crystal; symmetry; system; functional; remark; result; measured
Ba2Li; I4/mcm, #140; -; r2SCAN; -; out-of-plane (c-axis) ρλ product 26.32 10⁻¹⁶ Ω m²; -
Na3Au2I; P4/mmm, #123; -; PBEsol; -; formation energy from the elements -0.45 eV atom⁻¹; -
MgCd2Zn5Se8; P3m1; -; r2SCAN; -; "length of lattice vector a 4.098 Å; cell parameter along the c axis 27.11 Å; mass per unit volume 5.087 g/cm³; avg. NN distance rNN 2.489 Å"; -
IrGe; P213, #198; -; MACE-MPA-0 (machine-learned potential); -; "Voigt–Reuss–Hill shear modulus 48.45 GPa; VRH Young's modulus 135.1 GPa; second-order elastic constant C11 283.4 GPa; second-order elastic constant C12 179.0 GPa; second-order elastic constant C44 46.10 GPa; Poisson's ratio (Voigt–Reuss–Hill average) 0.395"; -
AsTe3; P4/mmm; -; HSE06; -; "density of states within about 0.2 eV of the Fermi energy 0.442 states/eV per atom; average electron speed at the Fermi level 14.90 10⁵ m/s"; -
Ba2CuS3; Immm, #71; -; HSE06; -; "density of states within about 0.2 eV of the Fermi energy 0.093 states/eV per atom; Voigt–Reuss–Hill shear modulus 26.58 GPa; VRH Young's modulus 67.40 GPa; Poisson's ratio (Voigt–Reuss–Hill average) 0.268; longitudinal sound velocity vl (polycrystalline) 4.328 km s⁻¹; shear sound speed (polycrystalline) 2.437 km s⁻¹"; -
NbRuRhAl; I-4m2, #119; -; SevenNet-l3i5 (machine-learned potential); -; "second-order elastic constant C44 90.87 GPa; Poisson's ratio (Voigt–Reuss–Hill average) 0.397; longitudinal sound velocity vl (polycrystalline) 5.699 km s⁻¹; shear sound speed (polycrystalline) 2.351 km s⁻¹; elastic Debye temperature θD 320.6 K"; -
Ta2V2GeSi; P4mm, #99; -; PET-MAD-S 1.6 (machine-learned potential); -; atomic volume 14.8 Å³ per atom; -
Ta3Mo3Pt2; R32; -; EAM (force field); -; atomic volume 16.9 Å³ per atom; -
Mn4S3Te; Cm, #8; on the lattice of Cd4S3Te; r2SCAN; -; net magnetic moment μ 2.50 μ_B/atom; -
zinc metasilicate ilmenite; -; -0.75% uniaxial strain along [1-100]; MACE-MPA-0 (machine-learned potential); -; "total energy per atom referenced to zero strain 0.458 meV per atom; uniaxial stress (tension positive) -2.095 GPa"; -
Cd2SiTe4; I-42m, #121; -; MACE-MPA-0+D3(BJ) (machine-learned potential); -; formation energy from the elements -0.20 eV atom⁻¹; -
hcp iron; P63/mmc, #194; +1.5% biaxial strain in the (11-20) plane; PBEsol; without LO-TO splitting; highest-frequency Γ mode without LO–TO splitting 312 cm^-1; -
TaNbWMo; I4/mmm, #139; -0.5% biaxial strain in the (001) plane; HSE06; -; lowest zone-center optical phonon frequency (negative if imaginary) 114.9 cm^-1; -
CsNbCl6 (cesium hexachloroniobate(V)); R-3, #148; at 4 GPa; r2SCAN; without LO-TO splitting; highest-frequency Γ mode without LO–TO splitting 382 cm^-1; -
InSbSSe2; P3m1, #156; +1.5% shear strain between [11-20] and [1-100]; rVV10; -; lowest zone-center optical phonon frequency (negative if imaginary) 32.81 cm^-1; -
Sc2Au3In2; R-3m; -; PBEsol; without LO-TO splitting; highest-frequency Γ mode without LO–TO splitting 223 cm^-1; -
TaPt3; P4/mmm, #123; -; HSE06; -; formation energy from the elements -0.54 eV atom⁻¹; -
CsCl-type rhodium aluminide; -; -; HISS; -; density of states within about 0.4 eV of the Fermi energy 0.181 states/eV per atom; -
RhZn2Al; I-4m2, #119; -; HSE06; without LO-TO splitting; highest-frequency Γ mode without LO–TO splitting 295 cm^-1; -
Ti4C2SbP; P-6m2; -; PBEsol; -; bulk resistivity at room temperature 39.5 micro-ohm cm; -
SnGeO3; R3, #146; -; r2SCAN; doubtful: it includes the strain energy of another functional's geometry; formation energy from the elements -1.60 eV atom⁻¹; -
NaGeP; P63mc, #186; -; PBEsol; -; formation energy from the elements -0.29 eV atom⁻¹; -
Cd3MgS3Se; R3m, #160; -; PET-OMat-S (machine-learned potential); -; atomic volume 26.3 Å³ per atom; -
Sr2Cd4AlInSi2; C2, #5; at 0.5 GPa; r2SCAN; -; lowest zone-center optical phonon frequency (negative if imaginary) 50.43 cm^-1; -
NbW2RuN4; P3m1, #156; -; HSE06; doubtful: it includes the strain energy of another functional's geometry; formation energy from the elements -0.28 eV atom⁻¹; -
ZrVRu2; P4/mmm, #123; -; r2SCAN; -; lowest zone-center optical phonon frequency (negative if imaginary) 106.2 cm^-1; -
AgCu; Pm-3m; -; HSE06; -; calculated VBM–CBM gap 0.00 eV; -
Zn2SnO4 (zinc orthostannate); Cmmm, #65; -; r2SCAN; -; atomic volume 11.7 Å³ per atom; -
wakefieldite (yttrium orthovanadate); -; -; PBEsol; -; atomic volume 13.1 Å³ per atom; volume = 13.28 Å³/atom (diffraction)
α-cobalt; P63/mmc, #194; +4.5% shear strain between [1-100] and [0001]; PBEsol; -; lowest zone-center optical phonon frequency (negative if imaginary) 150.6 cm^-1; -
Ce2N2Se; P-3m1, #164; -; PBEsol+SOC; -; calculated VBM–CBM gap 0.87 eV; -